Computed values

formula  space group  system  theory  remark  result  measured
SiC  No. 156  under biaxial strain of -3% in the (10-10) plane  GFN1-xTB (tight binding)  -  average volume per atom 10.8 Å³ per atom  unstrained SiC (R3m): volume 10.34 Å³/atom (diffraction)
CuO2  No. 227  -  PBE  -  average volume per atom 11.9 Å³ per atom  CuO2 (Fmmm): volume 18.93 Å³/atom (diffraction)
TaNiSi  No. 216  -  PBEsol  -  lowest zone-center optical phonon frequency (negative if imaginary) 239.2 1/cm  -
Ta2Si4C3Ge3  No. 156  -  rev-vdW-DF2  -  DOS near EF (about ±0.4 eV) 0.432 states/eV per atom  -
W3MoS8  No. 187  under biaxial strain of -4.5% in the (0001) plane  PET-MAD-S 1.6+D3(BJ) (machine-learned potential)  -  average volume per atom 16.7 Å³ per atom  -
Pb2SnTiO6  P4mm  -  HSE06  -  theoretical lowest direct band-gap energy E_dir 3.234 eV  -
Co3Fe  No. 221  -  PBE  -  DOS near EF (about ±0.2 eV) 1.058 states/eV per atom; spin polarization around the Fermi energy -53.95 %; maximum site-projected spin moment 2.530 μ_B  -
HfSi5C6  No. 6  -  MACE-MPA-0 (machine-learned potential)  -  Hill-averaged shear modulus GH 69.10 GPa; Young's modulus (Voigt–Reuss–Hill average) 184.1 GPa  -
3R-MoSSe  -  uniaxially strained by +2% along [11-20]  rev-vdW-DF2  -  theoretical lowest direct band-gap energy E_dir 1.500 eV  -
HfSSe  No. 156  -  rev-vdW-DF2  -  E_f -1.61 eV/atom  -
CsNaF2  No. 166  -  mBJ  -  theoretical band gap 7.29 eV  -
Pb2CGe  No. 160  shear strain of +1.8% between the [0001] and [1-100] directions  PBE+D3  -  D(EF) 0.238 states/eV per atom; energy relative to the unstrained structure 0.574 meV/atom; shear stress component 0.387 GPa  -
Ti3Si3N8  No. 174  -  PBE  -  lowest zone-center optical phonon frequency (negative if imaginary) 125.2 1/cm; ⟨ε∞⟩ 6.479  -
cubic perovskite SrNbO3  No. 221  at 5 GPa  PBEsol  -  average volume per atom 12.7 Å³ per atom  SrNbO3 (Pnma) at ambient pressure: volume 13.07 Å³/atom (diffraction)
rosiaite-type PbSb2O6  -  (10-10) plane strained biaxially by +2.4%, remaining dimensions unchanged  PBEsol  -  electron band mass 0.39 m_0  -
Sb  Pm-3m  started as Pm-3m  PET-MAD-S 1.6 (machine-learned potential)  -  bulk modulus B0 53 GPa  Sb (trigonal, R-3m): bulk modulus 38.7 GPa (single crystal, 298 K, Reuss value from single-crystal elastic constants)
W3MoSe8  No. 44  uniaxially strained by +1.5% along [001]  rVV10  -  longest W–X distance (X = first-shell neighbor) 2.586 Å; average strain perpendicular to the loading direction -0.299 %  -
Hf2ZrS6  No. 164  uniaxially strained by -0.75% along [1-100]  r2SCAN+D3(BJ)  -  average volume per atom 22.4 Å³ per atom  -
Ta3NbC4  No. 187  -  PBE  doubtful  DOS near EF (about ±0.2 eV) 0.454 states/eV per atom  -
MgZnTe2  No. 156  -  PBEsol  -  average volume per atom 30.6 Å³ per atom  -
Ruddlesden-Popper Ba2PbO4  No. 139  shear strain of +5.4% between the [001] and [110] directions  HSE06@PBE  -  theoretical band gap 2.23 eV  unstrained Ba2PbO4 (I4/mmm): band gap 1.45 eV (powder, diffuse reflectance)
CdZnSSe  No. 156  (0001) plane strained biaxially by +2%, remaining dimensions unchanged  PBE  doubtful  ⟨ε∞⟩ 6.818  -
Pb5S3Se2  No. 44  -  PBE  doubtful  hole conductivity effective mass (directional harmonic mean) 0.162 m_0  -
GeSi3O8  No. 12  -  PBE+D3  -  hole conductivity effective mass (directional harmonic mean) 1.282 m_0  -
HfS3  No. 11  ε = -3% along [001], all other strain components zero  PBE+D3(BJ)  -  mean NN distance 2.327 Å; min. Hf–1NN distance 2.567 Å; longest Hf–X distance (X = first-shell neighbor) 2.672 Å  -
YPtSn2  No. 123  -  PBE  -  lowest zone-center optical phonon frequency (negative if imaginary) 32.53 1/cm  -
NiCoSi4  R-3m  at 1.5 GPa  SCAN  -  DOS near EF (about ±0.2 eV) 0.166 states/eV per atom  -
Ruddlesden-Popper Ba2SnO4  -  under biaxial strain of +3% in the (001) plane  HSE06@PBE  -  theoretical band gap 4.11 eV  -
SrZn2N2  No. 164  -  PBEsol  -  density 6.218 g/cc; mean NN distance 2.214 Å; unit-cell edge length a 3.504 Å; c lattice constant 6.187 Å; ⟨d⟩ from the N site to its 4 NNs 2.128 Å  -
RuCu3  Fm-3m  -  LDA  -  E_f 0.36 eV/atom  -
GdPd3Ga2  No. 191  -  PBE+U  -  E_f -0.73 eV/atom  -
Al2NP  No. 115  under biaxial strain of +1.6% in the (110) plane  PBE  without LO-TO splitting  maximum zone-center phonon frequency (no LO-TO splitting) 493 1/cm  -